Simulation summary

PET-OMAD-S (machine-learned potential) gives the (001) face of orthorhombic VSi2 (space group Fddd) (12.5 Å film) a γ_surf of 2.17 J m⁻². PBEsol gives tetragonal ordered Hf0.5Zr0.5O2 (space group I41/a) a volume per atom of 10.9 Å³/atom. r²SCAN predicts that hP12-WB2 (space group P63/mmc) has a cell parameter a of 3.013 Å and a unit-cell edge length c of 13.97 Å. As measured, WB2 (P63/mmc) has a = 2.983, c = 13.879 Å (X-ray diffraction). LDA gives substitutional Br on the Te site (BrTe) (site 3 of 5) in triclinic ordered Sb2S0.5Te2.5 (space group P1) (1 in 15) a computed HOMO-LUMO gap of 0.000 eV.